Computed values

| formula | symmetry | system | method | calculated minimum direct energy gap [eV] | lab value |
|---|---|---|---|---|---|
| wurtzite ZnO | P63mc | +2% uniaxial strain along [0001], other dimensions held | PBEsol | 0.624 | unstrained ZnO (P63mc): band gap 3.2 eV (bulk) |
| c-boron monoarsenide | - | - | PBE0 | 4.868 | smallest direct gap 4.12 eV (zinc blende, 300 K, spectroscopic ellipsometry) |
| rutile stannic oxide | P4_2/mnm, no. 136 | -3% biaxial strain in the (001) plane | PBE | 1.270 | unstrained SnO2 (rutile, P42/mnm): band gap 3.7 eV |
| rock salt rubidium chloride | Fm-3m, no. 225 | - | GW (G0W0 from PBE) | 7.871 | band gap 8.2 eV (rocksalt, 80 K, direct, Γ15(3/2)-Γ1 interband threshold, optical absorption) |